Simulation summary

* tetragonal HfSrO3 (I4/mcm): DFT-HSE06 theoretical smallest direct band-gap energy E_g,dir 5.78 eV; vs measured: HfSrO3 (Pnma): band gap = 6.1 eV (film, spectroscopic ellipsometry)
* Li3W4O24P5 (Cc): r²SCAN+U ΔE_f -2.37 eV per atom
* Pd5Hf (Cmmm): DFT-r2SCAN theoretical bandgap energy 0.00 eV
* ordered Hf0.5Ti0.5Rh(110) surface (P4/mmm): DFT-r2SCAN workfunction 4.17 eV
* Cu4CaP2 (P4_2/mnm), selenium interstitial: DFT-r2SCAN (remark: with the framework broken) Se–host binding energy for a single guest atom -2.30 eV
* GaInCuLiTe4 (I-4), neutral tellurium vacancy: r²SCAN+rVV10 net moment change per monovacancy (ΔM_vac) 0.00 μ_B
* orthorhombic GaLaO3 (Pnma): HSEsol theoretical bandgap energy 5.66 eV; vs measured: band gap = 4.4 eV
* CrLi8O6 (P6_3cm): DFT-r2SCAN B_0 81 GPa
* Al2CaGe2 (P-3m1): DFT-r2SCAN ΔE_f -0.49 eV per atom
* chalcopyrite SnZnAs2: G0W0 with spin-orbit coupling theoretical bandgap energy 0.50 eV; vs measured: band gap = 0.75 eV
* VGdO4 (I4_1/amd): DFT-r2SCAN ΔE_f -3.25 eV per atom
* Ir2Si(001) surface (Pnma): DFT (LDA) surface energy σ 2.46 J/m^2
* Cd2Ge2SbP3(100) surface (C2): r²SCAN+rVV10 surface energy σ 0.78 J/m^2
* Al2TbSi2(10-13) surface (P-3m1): DFT-r2SCAN surface energy σ 0.91 J/m^2
* chalcopyrite InLiSe2(110) surface (I-42d): RPBE energy of oxygen adsorption with the revised Perdew–Burke–Ernzerhof (RPBE) functional 1.62 eV, RPBE-calculated adsorption energy E_ads for CO -0.08 eV, RPBE adsorption energy difference ΔE_O − ΔE_CO 1.70 eV
* Co7AgGe8Te8(010) surface (P1): DFT-r2SCAN surface energy σ 0.70 J/m^2
* AlRuCo4(20-1) surface (C2/m): DFT-r2SCAN surface energy σ 2.29 J/m^2
* MnMgSi2O6 (C2/c): r²SCAN+U B_0 105 GPa
* Ti3MgN4 (C2/m): DFT-r2SCAN mean atomic volume 9.5 Å³ per atom
* CuGeAs2 (I-42d), (001) surface: RPBE (remark: on (001), nearest to As and Ge, at a higher saddle than the lowest, with the bond at 1.38 Å) O2 dissociation TS energy (RPBE) 0.239 eV
* ZnLi2GeO4 (Pc): r²SCAN+rVV10 theoretical bandgap energy 3.82 eV
* TaON (C2/m), interstitial Li: r²SCAN, against HSE06's band edges acceptor transition level relative to the valence band maximum 3.36 eV
* AlCdCuS3 (Cm), antimony dopant on a sulfur site: the study of a defect (r²SCAN, against HSE06's band edges) defect formation energy E_f (E_F at midgap, most favorable chemical potentials) 1.40 eV
* ordered GaSb0.75As0.25(110) surface (P-43m): DFT-r2SCAN (remark: on (110), nearest to Ga) ΔE‡_diss from CH4(g) (r²SCAN) 1.083 eV, transition-state energy E_TS for dissociative adsorption of CH4 (r²SCAN) 1.08 eV
* Hf3SiC(130) surface (Cmcm): DFT-r2SCAN workfunction 4.07 eV
* Bi2O5S (P1): DFT-HSE06 theoretical bandgap energy 3.17 eV
* Sn3CdCu2S8 (R-3m): DFT-r2SCAN mean atomic volume 21.9 Å³ per atom
* Ni5Mn24(001) surface (C2): RPBE (remark: on (001), next to Mn, at a higher saddle than the lowest, with the bond at 1.17 Å) N2 dissociation TS energy (RPBE) 0.314 eV
* MgAs2O6 (P-31m), no spin: r²SCAN+U ΔE_f -1.87 eV per atom
* Ni2MgY2(301) surface (P4/mbm), no spin: DFT-r2SCAN surface energy σ 1.24 J/m^2
* LaAg3Sn2 (P6/mmm): r²SCAN+rVV10 B_0 78 GPa
* Cu2YTe3 (C2/m): r²SCAN+rVV10 B_0 48 GPa